{"compound": "PbS6SnTh2", "space_group": "Pm, no. 6", "system": "(1+1) SL", "method": "TPSS", "calculated band gap E_g [eV]": 1.03}
{"compound": "AlGaNiPtZr8", "space_group": "P422, no. 89", "system": "(1+1) SL", "method": "HSE06", "calculated band gap E_g [eV]": 0.00}
{"compound": "CrCuTe2", "space_group": "R-3m, no. 166", "method": "SCAN", "calculated band gap E_g [eV]": 0.00}
{"compound": "Al4SSe3Te2", "space_group": "Cm, no. 8", "method": "MGGAC", "calculated band gap E_g [eV]": 3.55}
{"compound": "A15 GaMo3", "method": "r²SCAN+SOC", "calculated band gap E_g [eV]": 0.00, "measured": "band gap 0 eV (a metal, no gap)"}
{"compound": "omega-phase titanium", "method": "PBEsol+DMFT", "calculated band gap E_g [eV]": 0.00, "measured": "Ti (hexagonal): band gap 0 eV (a metal, no gap)"}
{"compound": "I2Pb3SSe", "space_group": "Cm, no. 8", "system": "(1+1) SL", "method": "HSE06", "calculated band gap E_g [eV]": 1.94}
{"compound": "AgLaO3", "space_group": "Ama2, no. 40", "method": "rSCAN", "calculated band gap E_g [eV]": 1.51}